Computed values

Q: What does GGA-PBEsol give for NbV₂MoS₆ (R3, No. 146)?
A: The volume is 16 Å³/atom.

Q: What does LDA give for Ni3B (Pnma) (at 3 GPa)?
A: The volume is 9 Å³/atom.
Experiment gives Ni3B (Pnma) at ambient pressure a volume of 9.48 Å³/atom (293 K, diffraction).

Task: estimate the CHGNet 0.3.0 (machine-learned potential) result for Li₂TaNbO₆ (R3̄, No. 148) (pressure: 9 GPa).
Answer: volume 10 Å³/atom

Task: estimate the GFN1-xTB (tight binding) result for Sn₃Ge₄Si₃ (Cm, No. 8) (ε_biax = +1.6% in the (100) plane).
Answer: volume 26 Å³/atom

Task: estimate the GGA-PBE result for tungsten hemiboride (W₂B) (I4/mcm, No. 140) (ε_biax = -1% in the (001) plane).
Answer: volume 12 Å³/atom
As measured, unstrained W2B (I4/mcm) has a volume of 12.26 Å³/atom (diffraction).

Q: What does GGA-PBE give for FeTi2S2Se2 (C2/m) (at 5 GPa)?
A: The volume is 16 Å³/atom.

Q: What does GGA-PBEsol give for InAlSb₂ (Cm, No. 8) (-1% [001] uniaxial strain)?
A: The volume is 32 Å³/atom.

Q: What does LDA give for Ta₆CN₂ (P312, No. 149)?
A: The volume is 13 Å³/atom.